DFT results

HSE06+D3(BJ) gives AgNCO (Pm) (Pm order with 100% unlike pairs) a calculated band gap E_g of 3.69 eV.
PBEsol predicts that ZnCdTe2 (P-4m2) (+2% axial strain in the [110] direction) has a calculated band gap E_g of 0.77 eV.
HSE06+D3 gives Bi6Se4S2Te3 (C2/m) a calculated band gap E_g of 1.53 eV.
HSE06 predicts that GaCaSbS (R3m) has a calculated band gap E_g of 1.30 eV.
evGW0@r2SCAN gives chalcopyrite-type ZnSiP2 (-2.4% (110) biaxial strain, out-of-plane dimension fixed) a calculated band gap E_g of 1.80 eV. Experimentally, unstrained ZnSiP2 (I-42d) has a band gap of 2.08 eV (300 K, pseudodirect, reflectance spectra).
PBEsol+DMFT predicts that AgCuPt2Mn4 (C222) ((001) biaxial strain, ε = +2%) has a calculated band gap E_g of 0.00 eV.
LAK predicts that hcp Cu has a calculated band gap E_g of 0.00 eV. When Cu (Fm-3m) is measured, the band gap is 0 eV (a metal, no gap).
SCAN+rVV10 predicts that In7P2As3Sb2 (R3m) (+1.5% uniaxial strain along [0001]) has a calculated band gap E_g of 0.00 eV.
HSEsol gives Ni4PdPt2 (R3m) (ferromagnetic) a calculated band gap E_g of 0.00 eV.
r2SCAN0 gives chalcopyrite ZnGeAs2 (I-42d) a calculated band gap E_g of 1.81 eV. Experiment gives it a band gap of 1.15 eV.
HSE06+D3 predicts that C10H6Cl2N4 (P-1) has a calculated band gap E_g of 2.54 eV.
rev-vdW-DF2 gives Al6NiRu5 (Cmmm) a calculated band gap E_g of 0.00 eV.
PBEsol predicts that K5Br4I (C2/m) (same cell size and shape as Tl5Br4I) has a calculated band gap E_g of 3.90 eV.
MN12-SX predicts that BaGeTeO6 (P-6c2) has a calculated band gap E_g of 4.98 eV.
PBEsol+DMFT gives MnF2 (P4/nbm) a calculated band gap E_g of 6.48 eV. Experiment gives MnF2 (rutile, P42/mnm) a band gap of 9.0 eV.
MS-B86bl gives Zn3Fe2Ce (P6/mmm) (remark: doubtful) a calculated band gap E_g of 0.00 eV.
TPSS gives Pt4Ti2HfSb4 (Ama2) a calculated band gap E_g of 0.78 eV.
PBE0-1/3 gives C28H10F8Se4 (P21/c) (same cell size and shape as C28H10F8S4) a calculated band gap E_g of 3.05 eV.
PBEsol predicts that MnTi2Se4 (C2/m) (spins 120° spiral) has a calculated band gap E_g of 0.00 eV.
PBEsol gives AlIn2AsSb2 (F222) (same cell size and shape as In2AlPSb2) a calculated band gap E_g of 0.00 eV.
LDA gives ZnHgCd2S4 (Pm) a calculated band gap E_g of 0.54 eV.
HSE06 gives Co2Ti2SiGe (Pm) (Pm atomic arrangement with 58% mixed pairs) a calculated band gap E_g of 0.00 eV.
OFR2 predicts that Al2CuMo (P4/mmm) has a calculated band gap E_g of 0.00 eV.
GW (G0W0 from r2SCAN) predicts that BaCu2Se2 (Pnma) (+1.5% biaxial strain in the (001) plane) has a calculated band gap E_g of 1.17 eV. In experiments on unstrained BaCu2Se2 (Pnma), the band gap is 1.63 eV (diffuse reflectance).
LDA gives Al2BiLuO6 (P4/mmm) a calculated band gap E_g of 2.79 eV.
HSE06+D3 gives C10H8BCl2N2 (P-1) a calculated band gap E_g of 0.34 eV.
HSE06 gives URbO3Cl (P21/m) a calculated band gap E_g of 3.82 eV.
HISS predicts that FeV2TeO5 (Cm) has a calculated band gap E_g of 0.00 eV.
HSE06+D3(BJ) predicts that ZrHfSe2Te2 (P-3m1) (same cell size and shape as HfTiSe2Te2) has a calculated band gap E_g of 0.00 eV.
PBEsol predicts that Ni2GdGe2 (I4/mmm) has a calculated band gap E_g of 0.00 eV.
rev-vdW-DF2 predicts that ScGe2SbTe5 (P3m1) has a calculated band gap E_g of 0.40 eV.
B3LYP gives CuRbCs4Sb2 (R-3m) (+1% axial strain in the [1-100] direction) a calculated band gap E_g of 1.55 eV.